Q: What does r²SCAN give for rutile NbO₂?
A: The mean atomic volume is 11.8 Å^3/atom.
As measured, NbO2 (I41/a) has a volume of 11.68 Å³/atom (diffraction).

Task: estimate the HSE06 result for TiIrRhIn [I-4m2] (remark: without LO-TO splitting).
Answer: maximum zone-center phonon frequency (no LO-TO splitting) 247 1/cm

Task: estimate the r²SCAN result for AgAuAl₂O₄ [P-6m2] (at 5 GPa) (remark: without LO-TO splitting).
Answer: maximum zone-center phonon frequency (no LO-TO splitting) 823 1/cm

Q: What does PET-OMAD-S (machine-learned potential) give for YCoC₂ [Amm2]?
A: The K0 is 176 GPa.